Calculated properties

formula	space group	system	theory	remark	result	measured
ZrCu3S4	#215	-	MACE-MPA-0 (machine-learned potential)	-	bulk modulus B 33 GPa	-
Ti3Pb	#63	-	PBEsol	-	calculated band gap 0.0 eV	-
Ag7In	#225	-	mBEEF	-	density of electronic states g(E) within roughly 0.2 eV on either side of the Fermi level 0.193 states/eV per atom	-
silicon carbide	#187	+0.5% uniaxial strain along [11-20]	LDA	-	volume 13 Å^3/atom	unstrained SiC (R3m): volume 10.35 Å³/atom (diffraction)
SrTi2Pt2	#139	-	PBEsol	-	lowest Γ-point phonon frequency excluding acoustic modes (imaginary reported as negative) 108.7 1/cm; ρab (phonon-limited, 300 K) 17.14 μΩ cm; 300 K lattice-scattering resistivity along c 36.70 μΩ cm; λep 0.211; electronic MFP λe (T = 300 K) 9.193 nm	-
NaLi2Zr3Rh3Sn3	#44	at 3 GPa	HSE06	-	calculated band gap 1.8 eV	-
Fe3Ni3Ga2	#69	-	PET-OMat-S (machine-learned potential)	doubtful: it relaxed to a cell whose proportions differ from the given one's by over 8%	modulus of rigidity (Hill average) 53.90 GPa; Young's modulus (Voigt–Reuss–Hill average) 143.4 GPa; maximum zone-centre phonon frequency ω_max of the modelled cell 286.9 1/cm; enthalpy of mixing ΔH_mix from the Pm-3m end members Fe3Ga and Ni3Ga 38.09 meV per atom; VRH Poisson's ratio 0.330; longitudinal sound speed in the polycrystalline material 5.021 km s⁻¹	-
Sn4Se3S3	#10	-	vdW-DF-cx	-	formation energy -0.5 eV per atom	-
Pb2Ge2PAs3	#5	-	PBEsol	-	formation energy 0.1 eV per atom	-
YNaOS	#166	-	PBEsol	-	elastic constant C13 39.26 GPa; elastic constant C33 83.52 GPa; elastic constant C44 45.53 GPa; VRH Poisson's ratio 0.259; longitudinal sound speed in the polycrystalline material 5.472 km s⁻¹; polycrystalline shear wave velocity 3.122 km s⁻¹	-
V5Si	#65	-	RPA@r2SCAN	-	formation energy -0.2 eV per atom	-
Y3Ni2O6	I4/mmm	-	MACE-MPA-0 (machine-learned potential)	-	bulk modulus B 129 GPa	-
copper aluminum ditelluride	#122	-2.4% biaxial strain in the (001) plane, other dimensions held	PET-OMat-S (machine-learned potential)	-	lowest Γ-point phonon frequency excluding acoustic modes (imaginary reported as negative) 44.83 1/cm	-
Nb8Ni3Ru	#12	-3% biaxial strain in the (001) plane, other dimensions held	r2SCAN	-	⟨dNN⟩ 2.584 angstrom; distance from nickel to the closest atom in its first coordination shell 2.582 angstrom; distance from Ni to its farthest first-shell neighbor 2.793 angstrom	-
WMo7	#65	-	r2SCAN	-	density of electronic states g(E) within roughly 0.2 eV on either side of the Fermi level 0.485 states/eV per atom	-
K6OTe2	#225	-	HSE06	-	volume 35 Å^3/atom	-
CdSiPSb	#24	-	HSE06	-	calculated band gap 1.1 eV	-
Ge3Si11	#160	+2.4% uniaxial strain along [1-100], other dimensions held	Tersoff (force field)	-	total energy per atom referenced to zero strain 6.281 meV per atom; uniaxial stress σ (positive in tension) 4.028 GPa	-
WAlB4	#191	-	HSE06	-	calculated band gap 0.0 eV	-
Al3BP3As	#25	+1.5% biaxial strain in the (001) plane	r2SCAN	-	volume 19 Å^3/atom	-
HgZn4S4Se	Imm2	-	HISS+SOC	-	calculated direct band gap 2.531 eV	-
CaMg5Se6	#12	+0.5% biaxial strain in the (100) plane	r2SCAN	-	distance from Ca to its farthest first-shell neighbor 2.889 angstrom; (100) out-of-plane strain -0.286 %	-
LiSrSb	P-6m2	-	r2SCAN	-	theoretical density 4.151 g/cc; ⟨dNN⟩ 2.982 angstrom; lattice parameter along the a axis 4.686 angstrom; c-axis lattice parameter 4.551 angstrom; mean bond length between the Sb site and its 3 nearest neighbours 2.705 angstrom	-
Mo6B3C	#38	-1.5% biaxial strain in the (001) plane	r2SCAN+D3(BJ)-ATM+SOC	-	calculated band gap 0.0 eV	-